- CdMgS2 (R3m, no. 160), (0001) biaxial strain, ε = -2%: PBEsol unit-cell edge length a 3.984 Å, c-axis lattice parameter 20.18 Å, calculated density 3.607 g cm⁻³, mean nearest-neighbor separation 2.452 Å, minimum first-shell distance around Mg 2.436 Å, first-shell Mg bond distance (max.) 2.437 Å
- HfSi8Ti3 (Imm2, no. 44): PBE unit-cell edge length a 3.589 Å, unit-cell edge length b 7.206 Å, c-axis lattice parameter 13.87 Å, calculated density 5.062 g cm⁻³, mean nearest-neighbor separation 2.520 Å, minimum first-shell distance around Hf 2.676 Å
- theta-Al2O3, (001) biaxial strain, ε = +1%: PBEsol unit-cell edge length a 11.93 Å, unit-cell edge length b 2.950 Å, c-axis lattice parameter 5.610 Å, calculated density 3.538 g cm⁻³, mean nearest-neighbor separation 1.797 Å, minimum first-shell distance around O 1.762 Å; vs expt.: Al2O3 (C2/m): a = 11.795, b = 2.91, c = 5.621 Å (powder, diffraction structure refinement, on the paper's own axes); unstrained Al2O3 (θ, C2/m): density = 3.69 g/cm³
- AlO3Sc (C2/m, no. 12), (001) biaxial strain, ε = +1.5%: PBEsol unit-cell edge length a 12.78 Å, unit-cell edge length b 3.163 Å, c-axis lattice parameter 5.796 Å, calculated density 3.477 g cm⁻³, mean nearest-neighbor separation 1.836 Å, minimum first-shell distance around Sc 2.037 Å; vs expt.: unstrained AlO3Sc (perovskite, Pnma): density = 4.28 g/cm³
- HfSn3O8 (C2/m): PBEsol unit-cell edge length a 9.569 Å, unit-cell edge length b 6.431 Å, c-axis lattice parameter 4.784 Å, calculated density 7.474 g cm⁻³, mean nearest-neighbor separation 2.066 Å, ∠(a, c) of the conventional cell 90.15 deg
- CuEuO2 (R-3m, no. 166): PBE unit-cell edge length a 3.695 Å, c-axis lattice parameter 17.11 Å, calculated density 6.095 g cm⁻³, mean nearest-neighbor separation 1.949 Å; vs expt.: a = 3.632, c = 17.074 Å (powder XRD)
- alpha-N4Si3, (0001) biaxial strain, ε = +2%: PBE unit-cell edge length a 7.965 Å, c-axis lattice parameter 5.602 Å, calculated density 3.027 g cm⁻³, mean nearest-neighbor separation 1.753 Å, minimum first-shell distance around N 1.744 Å, first-shell N bond distance (max.) 1.774 Å; vs expt.: unstrained N4Si3 (α, P31c): a = 7.75, c = 5.618 Å, density = 3.2 g/cm³ (300 K)
- Ga3Ge2Ni5 (Cmcm, no. 63): PBE unit-cell edge length a 3.897 Å, unit-cell edge length b 12.15 Å, c-axis lattice parameter 11.16 Å
- trigonal Te (P3_121, no. 152): PBE unit-cell edge length a 4.510 Å, c-axis lattice parameter 5.960 Å, calculated density 6.054 g cm⁻³, mean nearest-neighbor separation 2.893 Å; vs expt.: a = 4.46, c = 5.95 Å (trigonal), density = 6.25 g/cm³ (hexagonal-rhombohedral)
- Fe3O6S (R3, no. 146): PBE+U unit-cell edge length a 5.363 Å, c-axis lattice parameter 15.02 Å
- La7Ni3 (P6_3mc, no. 186): PBE unit-cell edge length a 10.11 Å, c-axis lattice parameter 6.490 Å, calculated density 6.633 g cm⁻³, mean nearest-neighbor separation 2.883 Å, minimum first-shell distance around La 2.853 Å, first-shell La bond distance (max.) 3.091 Å; vs expt.: a = 10.143, c = 6.468 Å (polycrystal, 295 K, powder X-ray diffraction)
- cubic O2Zr, under an applied pressure of 1.5 GPa: PBE unit-cell edge length a 5.108 Å, calculated density 6.143 g cm⁻³, mean nearest-neighbor separation 2.212 Å, minimum first-shell distance around Zr 2.212 Å, first-shell Zr bond distance (max.) 2.212 Å, relative volume variation -0.625 %; vs expt.: O2Zr (cubic, Fm-3m) at ambient pressure: density = 5.89 g/cm³ (single crystal); O2Zr (fluorite, Fm-3m) at ambient pressure: a = 5.08 Å